First-principles data

- Nb4Co3 in P6/mmm: PET-OMat-S (machine-learned potential) volume per atom 14.8 Å³/atom
- RuOsTa6 in P4/mmm: r2SCAN volume per atom 16.9 Å³/atom
- AlIr2Pt3 in Cmmm: r2SCAN volume per atom 14.6 Å³/atom
- Cd2Zn2RhY in Imm2: CAM-B3LYP volume per atom 17.9 Å³/atom
- Rh4Mo in I4/m: PBEsol volume per atom 13.8 Å³/atom
- Bi2In2Te3S3 in Pm: rVV10 volume per atom 29.9 Å³/atom
- Cu5Ge in C2/m: SevenNet-0 (machine-learned potential) volume per atom 12.4 Å³/atom
- Fe3S in I-4: PET-OMat-S (machine-learned potential) volume per atom 11.3 Å³/atom
- Cd3ZnCs4As4 in I-42m: HSE06 volume per atom 31.6 Å³/atom
- SnGe4STe4 in Cm: PET-OMat-S (machine-learned potential) (remark: doubtful) volume per atom 27.9 Å³/atom
- Zr2Ta3C5 in I4/mmm: PBEsol volume per atom 11.6 Å³/atom
- AlHf6N in R-3: PBEsol volume per atom 18.6 Å³/atom
- Cs2NH5 in Cm: r2SCAN volume per atom 20.6 Å³/atom
- diamond (carbon): LDA volume per atom 5.5 Å³/atom; vs experimental value: volume = 5.67 Å³/atom (323 K, diffraction)
- CuBaSO in Pmmm: HSE06 volume per atom 20.2 Å³/atom
- PdCs2Te2 in Pbam: MACE-MPA-0 (machine-learned potential) volume per atom 39.6 Å³/atom